First-principles data

PET-MAD-S 1.6 (machine-learned potential) gives hexagonal-diamond germanium (space group No. 194) a Hill shear modulus of 38.00 GPa, an isotropic Young's modulus in the Voigt–Reuss–Hill (VRH) scheme of 94.03 GPa, a stiffness matrix element C11 of 114.7 GPa, a stiffness matrix element C12 of 38.61 GPa, a stiffness matrix element C13 of 22.78 GPa and a stiffness matrix element C33 of 139.3 GPa. In experiments on Ge (Fd-3m), the shear modulus is 55 GPa (polycrystal, 298 K). In experiments on Ge (cubic, Fd-3m), the Young's modulus is 130.3 GPa (298 K).
SevenNet-l3i5 (machine-learned potential) predicts that Sn2CuNi (space group No. 51) has a Hill shear modulus of 18.92 GPa and an isotropic Young's modulus in the Voigt–Reuss–Hill (VRH) scheme of 53.16 GPa.
PET-OMat-S (machine-learned potential) gives MnCo2CuGe2 (space group No. 164) a Hill shear modulus of 40.53 GPa, an isotropic Young's modulus in the Voigt–Reuss–Hill (VRH) scheme of 111.4 GPa, a stiffness matrix element C11 of 262.2 GPa, a stiffness matrix element C12 of 137.5 GPa, a stiffness matrix element C13 of 85.81 GPa and a stiffness matrix element C33 of 212.1 GPa.
MACE-MPA-0 (machine-learned potential) predicts that ZnBe3S2Se2 (space group No. 156) has a Hill shear modulus of 42.62 GPa, an isotropic Young's modulus in the Voigt–Reuss–Hill (VRH) scheme of 108.6 GPa, a stiffness matrix element C11 of 136.2 GPa, a stiffness matrix element C12 of 53.52 GPa, a stiffness matrix element C13 of 42.05 GPa and a stiffness matrix element C33 of 176.7 GPa.
PET-OMAD-S+D3(BJ) (machine-learned potential) predicts that Al3P2Sb (space group No. 156) has a Hill shear modulus of 32.81 GPa, an isotropic Young's modulus in the Voigt–Reuss–Hill (VRH) scheme of 85.61 GPa, a stiffness matrix element C11 of 117.5 GPa, a stiffness matrix element C12 of 54.08 GPa, a stiffness matrix element C13 of 41.97 GPa and a stiffness matrix element C33 of 146.5 GPa.
PET-OMat-S (machine-learned potential) gives SnNiCu2 (space group No. 6) a Hill shear modulus of 43.47 GPa, an isotropic Young's modulus in the Voigt–Reuss–Hill (VRH) scheme of 116.9 GPa, a polycrystalline Poisson's ratio ν (Hill average) of 0.345, a polycrystalline longitudinal sound velocity of 4.482 km/s, a v_t (polycrystal) of 2.181 km/s and an elastic Debye temperature θ_D of 303.9 K.
MACE-MPA-0 (machine-learned potential) predicts that NbZr6N7 (space group No. 166) has a Hill shear modulus of 117.9 GPa, an isotropic Young's modulus in the Voigt–Reuss–Hill (VRH) scheme of 306.6 GPa, a stiffness matrix element C11 of 403.6 GPa, a stiffness matrix element C12 of 167.8 GPa, a stiffness matrix element C13 of 195.2 GPa and a stiffness matrix element C33 of 385.1 GPa.
MACE-MPA-0 (machine-learned potential) gives Al4Ni3Pt (space group No. 6) a Hill shear modulus of 60.67 GPa and an isotropic Young's modulus in the Voigt–Reuss–Hill (VRH) scheme of 161.4 GPa.
PET-OMat-S (machine-learned potential) predicts that AlCoTaTi (space group No. 47) has a Hill shear modulus of 49.95 GPa, an isotropic Young's modulus in the Voigt–Reuss–Hill (VRH) scheme of 134.9 GPa, a polycrystalline Poisson's ratio ν (Hill average) of 0.350, a polycrystalline longitudinal sound velocity of 4.965 km/s, a v_t (polycrystal) of 2.386 km/s and an elastic Debye temperature θ_D of 324.6 K.
SevenNet-0 (machine-learned potential) predicts that ordered Mg0.4Cd0.6S0.8Se0.2 (space group No. 160) has a Hill shear modulus of 13.60 GPa, an isotropic Young's modulus in the Voigt–Reuss–Hill (VRH) scheme of 37.38 GPa, a stiffness matrix element C11 of 71.15 GPa, a stiffness matrix element C12 of 42.74 GPa, a stiffness matrix element C13 of 34.98 GPa and a stiffness matrix element C33 of 80.71 GPa.
PBE gives stishovite (silica) (space group No. 136) a Hill shear modulus of 199.3 GPa, an isotropic Young's modulus in the Voigt–Reuss–Hill (VRH) scheme of 479.2 GPa, a stiffness matrix element C11 of 385.7 GPa, a stiffness matrix element C12 of 161.7 GPa and a stiffness matrix element C13 of 177.9 GPa. Measurements on it find a shear modulus of 220 GPa (stishovite (rutile structure), 298 K, isotropic average), a Young's modulus of 531 GPa (ultrasonic sound velocities), a C11 of 466 GPa (stishovite, Brillouin scattering), a C12 of 211 GPa (stishovite (rutile structure), 298 K) and a C13 of 203 GPa (stishovite (rutile structure), 298 K).
PET-OMat-S (machine-learned potential) gives GeSiS2Se2 (space group C2) (remark: doubtful: it relaxed to a cell whose proportions differ from the given one's by over 8%) a Hill shear modulus of 12.89 GPa, an isotropic Young's modulus in the Voigt–Reuss–Hill (VRH) scheme of 30.91 GPa, a polycrystalline Poisson's ratio ν (Hill average) of 0.199, a polycrystalline longitudinal sound velocity of 3.203 km/s, a v_t (polycrystal) of 1.963 km/s and an elastic Debye temperature θ_D of 215.8 K.